Calculated properties

GGA-PBEsol run on Zr2PbBaO6 (No. 25) finished: lowest optical-branch frequency at the BZ center (negative for an imaginary mode) = 45.32 cm⁻¹, mean electronic dielectric constant ε_∞ = 5.474, directionally averaged long-wavelength refractive index = 2.340
r2SCAN meta-GGA run on Al5PAs2Sb2 (No. 160) finished: hole effective mass m_h* harmonically averaged over directions = 0.289 m_e
GGA-PBEsol run on SiO2 (No. 119), under biaxial strain of +1.5% in the (100) plane finished: c lattice constant = 12.36 angstrom, ρ = 1.544 g/cm³, average distance from each atom to its closest neighbor = 1.628 angstrom, min. Si–1NN distance = 1.621 angstrom, longest Si–neighbour distance in the first coordination sphere = 1.640 angstrom, lattice strain Δd/d_0 of the (100) planes = -1.180 % [experiment: unstrained SiO2 (hexagonal quartz-like): density = 2.65 g/cm³]
GGA-PBEsol run on Sb2V2P3Cl3 (No. 25), under an applied pressure of 1 GPa finished: total magnetic moment per atom = 0.38 μB per atom
GGA-PBE run on ZnMg3O4 (No. 123) finished: energy difference ΔE with respect to the Pmmm phase = 1.57 meV atom⁻¹
rVV10 run on Ta3WSe4Te4 (No. 156), uniaxial strain ε = +1.5% along [0001] finished: calculated band gap E_g = 0.00 eV
GGA-PBEsol run on bcc Mo, under an applied pressure of 4 GPa finished: density of states within about 0.2 eV of the Fermi energy = 0.610 states/eV per atom, mean Fermi velocity ⟨v_F⟩ = 8.169 10⁵ m/s, m.p. = 2906 K [experiment: Mo (bcc, Im-3m) at ambient pressure: melting point = 2610 °C (approximate)]
HSE06@PBE run on chalcopyrite AgGaSe2 (I-42d) finished: calculated minimum direct band gap = 1.096 eV [experiment: band gap = 1.7 eV (optical absorption edge)]
DFT-LDA run on TiO2 (P42/nmc) finished: calculated minimum direct band gap = 2.380 eV [experiment: TiO2 (anatase, I41/amd): smallest direct gap = 3.98 eV (experiment quoted from earlier work)]
GGA-PBEsol run on BaSrRu2O6 (Pmma), Pmma order with 33% unlike pairs finished: total magnetic moment per atom = 0.32 μB per atom
MACE-MPA-0 (machine-learned potential) run on Ti2Zr3HfN6 (No. 38), under biaxial strain of +3% in the (001) plane finished: volume per atom = 11.9 A^3/atom
rSCAN run on PtAgCu (Imm2), at 3 GPa finished: volume per atom = 14.5 A^3/atom
GW (G0W0 from PBE) run on CaAl2ZrO6 (P4/mmm) finished: calculated band gap E_g = 3.20 eV
GGA-PBEsol run on D022 Al3Ti, under an applied pressure of 3 GPa finished: lowest optical-branch frequency at the BZ center (negative for an imaginary mode) = 211.1 cm⁻¹
HSE06 hybrid DFT run on AlGaSc2O6 (No. 187), under biaxial strain of -3% in the (0001) plane finished: calculated band gap E_g = 5.40 eV
GGA-PBE run on YVO2Se2 (P-4m2), at 3 GPa finished: relative volume change = -7.791 %
PET-MAD-S 1.6 (machine-learned potential) run on Ti2ZrBa3O9 (No. 123) finished: volume per atom = 13.5 A^3/atom
HSE06 hybrid DFT run on PbTiBa2O6 (No. 225) finished: calculated band gap E_g = 2.90 eV
r2SCAN meta-GGA run on Sn2Ba3O7 (No. 139) finished: ΔH_f = -2.62 eV atom⁻¹
r2SCAN+rVV10 run on Al2YbGdO6 (No. 164), under an applied pressure of 5 GPa (remark: 4f moments left out) finished: largest atomic spin magnetic moment = 6.739 μ_B
GGA-PBE run on GeSe, sheet finished: average distance from each atom to its closest neighbor = 2.540 angstrom, thickness t measured between outermost atomic centres = 2.599 angstrom, a-axis lattice constant = 3.976 angstrom, cell length b = 4.283 angstrom, average nearest-neighbor distance at the 3-coordinate Se site = 2.620 angstrom
PBE0@PBE run on AlGaO3 (No. 161), uniaxial strain ε = +1.6% along [0001] finished: calculated minimum direct band gap = 6.369 eV [experiment: AlGaO3 (alloy, R-3c): band gap = 6.45 eV (film, XPS energy-loss onset)]
r2SCAN meta-GGA run on β-CrPO4 (Cmcm), +3% biaxial strain in the (001) plane (remark: not the ground state) finished: volume per atom = 10.7 A^3/atom [experiment: unstrained CrPO4 (Imma): volume = 11.74 Å³/atom (diffraction)]
GGA-PBE run on SnMgN2 (No. 156), same cell size and shape as MgGeN2 finished: average distance from each atom to its closest neighbor = 1.972 angstrom, average Sn-site bond length (first coordination sphere) = 1.953 angstrom